Computed values

rhombohedral CoNiSi4 in R-3m, (10-10) biaxial strain, ε = +1% by GGA-PBEsol → density of states within about 0.2 eV of the Fermi level 0.182 states/eV per atom, energy relative to the unstrained cell 2.428 meV/atom, mean in-plane stress, positive in tension 3.004 GPa
orthorhombic NaCoPbO4 in Cmcm by PBE+U → formation energy -1.4 eV/atom
tetragonal TiMo in P4/mmm, in the TiAl lattice by GGA-PBE → resistivity times mean free path, ρλ (in the basal plane) 5.006 10⁻¹⁶ Ω m², resistivity times mean free path, ρλ (along c) 5.288 10⁻¹⁶ Ω m²
orthorhombic Zn6CN2Te in Pmn2_1, (100) biaxial strain, ε = +3.6% by GGA-PBE → mean electron effective mass 0.13 m_e
Cd5S3Se2 in R3m, -1% biaxial strain in the (11-20) plane by GGA-PBEsol → hole mass (harmonic mean over directions) 0.228 m_e, energy relative to the unstrained cell 1.224 meV/atom, mean in-plane stress, positive in tension -0.741 GPa
monoclinic MgCd2ZnO4 in Pm, strained +1.8% in shear between [100] and [010] by HSE06@PBE → theoretical band gap 2.0 eV
Nb2CSn MAX phase in P6_3/mmc by r2SCAN meta-GGA → lattice constant a 3.266 Å, lattice constant c 13.78 Å, density 8.259 g/cm³, mean distance to the nearest neighbour 2.396 Å; vs experiment: a = 3.24, c = 13.8 Å (MAX phase), density = 8.4 g/cm³
Ga3B3N5As in P3m1 by SevenNet-l3i5 (machine-learned potential) (remark: doubtful: it includes the strain energy of another functional's geometry) → formation energy -0.4 eV/atom
hexagonal CaCrSi in P6_3/mmc by GGA-PBE → formation energy 0.0 eV/atom
trigonal In4P3Sb in P3m1 by GGA-PBE → lowest optical phonon at the zone centre (negative if imaginary) 31.17 cm⁻¹
stishovite (SiO2) in P4_2/mnm by GGA-PBEsol → lattice constant a 4.194 Å, lattice constant c 2.683 Å, density 4.228 g/cm³, mean distance to the nearest neighbour 1.768 Å; vs experiment: a = 4.177, c = 2.666 Å (diffraction), density = 4.29 g/cm³ (stishovite, from X-ray cell)
orthorhombic In2Ga2PSb3 in Amm2, (001) biaxial strain, ε = +1.6% by GGA-PBEsol → lattice constant a 4.426 Å, lattice constant b 8.805 Å, lattice constant c 12.15 Å, density 5.369 g/cm³, mean distance to the nearest neighbour 2.597 Å, shortest distance from In to its first shell of neighbours 2.650 Å
Ru2PtNiSi4 in Pm by PET-OMat-S (machine-learned potential) → formation energy -0.6 eV/atom
monoclinic RuPtNi2Ge4 in Pm, +1.5% (010) biaxial strain, out-of-plane dimension fixed by DFT-LDA → mean distance to the nearest neighbour 2.390 Å, shortest distance from Pt to its first shell of neighbours 2.450 Å, longest distance from Pt to its first shell of neighbours 2.954 Å
orthorhombic Na2GeO3 in Cmc2_1, +3% (001) biaxial strain, out-of-plane dimension fixed by GLLB-SC → theoretical smallest direct gap 6.599 eV
WMoRu6 in P-6m2, +2% uniaxial strain along [0001] by GGA-PBE → lattice constant a 5.474 Å, lattice constant c 4.448 Å, density 12.75 g/cm³, mean distance to the nearest neighbour 2.728 Å, shortest distance from Mo to its first shell of neighbours 2.728 Å, longest distance from Mo to its first shell of neighbours 2.737 Å
hexagonal TaMoSe2Te2 in P-6m2 by r2SCAN+rVV10 (remark: doubtful: it includes the strain energy of another functional's geometry) → formation energy -0.5 eV/atom
orthorhombic Ta2O5 in Pmm2 by r2SCAN meta-GGA (remark: doubtful: it includes the strain energy of another functional's geometry) → formation energy -3.1 eV/atom; vs experiment: Ta2O5 (phase not stated): formation enthalpy = -2090 kJ/mol (298 K)
rhombohedral PtNi3Al4 in R3 by PW91 → formation energy -0.8 eV/atom
cubic Sr2PbZrO6 in Fm-3m, at 5 GPa by HSE06@PBE → theoretical smallest direct gap 4.854 eV
tetragonal TiSi in P4/nmm by r2SCAN meta-GGA (remark: without LO-TO splitting) → highest zone-center phonon frequency 282 cm-1
ScGaO3 in R3c, on the lattice of InGaO3 by DFT-LDA → mean electron effective mass 0.47 m_e
rhombohedral Ba10P5ClBr4 in R-3m by PET-OMat-S (machine-learned potential) → elastic constant C44 13.95 GPa, Poisson's ratio (Hill average) 0.257, longitudinal speed of sound in a polycrystal 3.304 km/s, transverse speed of sound in a polycrystal 1.890 km/s, elastic Debye temperature 185.9 K
monoclinic In2GaAlAs4 in Cm by GGA-PBEsol → volume 25 Å³/atom
orthorhombic TaNb3C2N2 in Pmm2, (100) biaxial strain, ε = -2.25% by GGA-PBE → theoretical band gap 0.0 eV
rhombohedral Ru2IrNiSi8 in R3m, at 20 GPa by GGA-PBE → lattice constant a 3.710 Å, lattice constant c 40.58 Å, density 6.980 g/cm³, mean distance to the nearest neighbour 2.337 Å, shortest distance from Ir to its first shell of neighbours 2.357 Å, longest distance from Ir to its first shell of neighbours 2.471 Å
wurtzite InP in P6_3mc, uniaxially strained by +1% along [0001] by r2SCAN meta-GGA → theoretical band gap 1.0 eV; vs experiment: InP (P63mc): band gap = 1.42 eV (nanostructure, 300 K, photoluminescence)
hawleyite (CdS), -1.5% (001) biaxial strain, out-of-plane dimension fixed by HSE06 hybrid DFT → theoretical band gap 1.9 eV; vs experiment: unstrained CdS (cubic, F-43m): band gap = 2.5 eV (298 K)
cubic BaSnO3 by GGA-PBEsol → volume 14 Å³/atom; vs experiment: volume = 13.87 Å³/atom (diffraction)
hexagonal FeIr2Ni in P-6m2 by revPBE → net magnetic moment 0.3 μB/atom
rhombohedral Li4Au2AlPb in R3m by PET-OMAD-S (machine-learned potential) (remark: without LO-TO splitting) → highest zone-center phonon frequency 377 cm-1
trigonal Cu2ScAlO4 in P-3m1 by r2SCAN meta-GGA → shear modulus (Hill average) 60.41 GPa, Young's modulus (Hill average) 161.4 GPa, elastic constant C11 239.9 GPa, elastic constant C12 83.54 GPa, elastic constant C13 105.2 GPa